Calculated properties

DFT-PBEsol gives a (10-10) slab of hexagonal Hf5Si3B [P63/mcm] an electron work function of 4.56 eV.
DFT-HSE06 predicts that monoclinic Tm2O3 [C2/m] (remark: 4f levels left out) has a computed Eg of 5.77 eV. Experimentally, Tm2O3 (Ia-3) has a band gap of 5.4 eV (optical edge).
DFT-r2SCAN gives LiMo2N3 [P63/mmc] a modulus of elasticity in shear of 115 GPa and an E-modulus of 295 GPa.
r2SCAN+rVV10 predicts that rhombohedral TmCuZnS3 [R3m] (temperature: 300) has a κL,c(300 K) from DFT (r2SCAN) + phonon BTE of 6.26 W/(m K).